Task: estimate the isotropic Eliashberg theory in PBEsol result for LaInSn2 (P4/mmm).
Answer: Tc (isotropic Migdal–Eliashberg) 0.8 K

Task: estimate the isotropic Eliashberg theory in PBEsol result for PdH (P42/mmc).
Answer: Tc (isotropic Migdal–Eliashberg) 0.7 K
When PdH (Fm-3m) is measured, the superconducting temperature is 8.8 K.

Q: What does isotropic Eliashberg theory in PBEsol give for Ca2CuH6 (I4/mmm)?
A: The Tc (isotropic Migdal–Eliashberg) is 4.7 K.